Computed values

| Crystal | Symmetry | measured | Theory | Result |
|---|---|---|---|---|
| MnGaGe | No. 129 | saturation moment per atom = 0.5533 μB (4.2 K, saturation magnetization) | DFT (PBE) | magnetic moment per atom 0.69 μB/atom |
| RbMnI3 | Imma | - | DFT (r2SCAN) | calculated E_gap 2.41 eV |
| CdPdCl6 | No. 163 | - | r²SCAN+rVV10 | magnetic moment per atom 0.00 μB/atom |
| Ca3Al2As4 | C2/c | - | hybrid DFT (HSE06) | calculated minimum direct band gap 1.70 eV |